First-principles data

Experimentally, CrFeP (Pnma) has a volume of 11.55 Å³/atom (diffraction).
Task: estimate the r2SCAN meta-GGA result for CrFeP (Pnma).
Answer: volume 11 Å³ per atom

Q: What does DFT (PBE) give for CeRe2Si (Cmcm)?
A: The volume is 18 Å³ per atom.

Q: What does r2SCAN+rVV10 give for CsMo3Te6 (P-1) (without spin polarization)?
A: The volume is 32 Å³ per atom.

Q: What does r2SCAN+rVV10 give for Li4ScMgBi3 (R3m)?
A: The volume is 22 Å³ per atom.